DFT results

With r²SCAN, we obtain for LiGdIn (space group P63/mmc) a net magnetic moment μ of 2.67 μ_B/atom.
With r²SCAN+U+rVV10, we obtain for KCoAsO4 (space group R-3) a net magnetic moment μ of 0.00 μ_B/atom. Experimentally, KCoAsO4 (R-3) has a saturation moment per atom of 0.3143 μB (powder, in a saturating field, 2 K, SQUID magnetisation).